DFT results

formula	symmetry	method	remark	formation energy [eV per atom]	lab value
alpha-trisilicon tetranitride	-	LDA	doubtful: it includes the strain energy of another functional's geometry	-1.49	formation enthalpy -828.7 kJ/mol, or -1.227 eV/atom (powder, 298.15 K, fluorine combustion calorimetry)
Mg4IrPtIn2	P-6m2	vdW-DF-cx	doubtful: it includes the strain energy of another functional's geometry	-0.39	-
Cu1 O1 S1 Y1	R-3m, No. 166	PBEsol	-	-2.11	-
Ta2W2Mo	I4mm	HSE06	-	-0.15	-
As2 Br1 I1 Sr4	R-3m, No. 166	LDA	-	-1.82	-
Ag1 Ba2 Zn3	R-3m, No. 166	rev-vdW-DF2	-	-0.17	-
La1 Pd1 Y1 Zn1	F-43m, No. 216	PBEsol	-	-0.50	-
zirconium triselenide	P21/m, No. 11	LDA	doubtful: it includes the strain energy of another functional's geometry	-1.09	-
Ga4 In1	C2/m, No. 12	PET-OMat-S (machine-learned potential)	-	0.03	-
α-cristobalite-like carbon dioxide	-	r2SCAN	-	-0.92	-
B4 W1 Zr1	Immm, No. 71	LDA	-	-0.64	-
As3 Cs4 P1 Zn4	Imm2, No. 44	HSE06	-	-0.50	-
Au4 K1 Rb1 Te4 Tl2	C2/m, No. 12	SevenNet-l3i5 (machine-learned potential)	-	-0.48	-
W4Nb3	R-3m	PET-OMAD-S (machine-learned potential)	-	-0.04	-
Ga1 Y2	I4/mmm, No. 139	LDA	-	-0.42	-
S8 Sn2 Ta1 Zr1	C2/m, No. 12	r2SCAN	-	-0.96	-